GGA-PBEsol gives half-Heusler LuAuSn an a-axis length of 6.558 angstrom, a mass per unit volume of 11.56 g/cm3 and a mean NN distance of 2.840 angstrom. Experimentally, LuAuSn (F-43m) has a = 6.565 Å (X-ray diffraction). MS2 predicts that B2NP in P-4m2 (ε_biax = -1.5% in the (001) plane) has a calculated energy gap of 1.6 eV. GGA-PBE gives AlIn3 in Pm-3m (remark: doubtful: it includes the strain energy of another functional's geometry) a ΔE_mix vs. Fm-3m Al and Fm-3m In of 123.5 meV per atom. GGA-PBEsol predicts that MgIn2GeN4 in I-4 has a conduction-band effective mass of 0.11 m_0.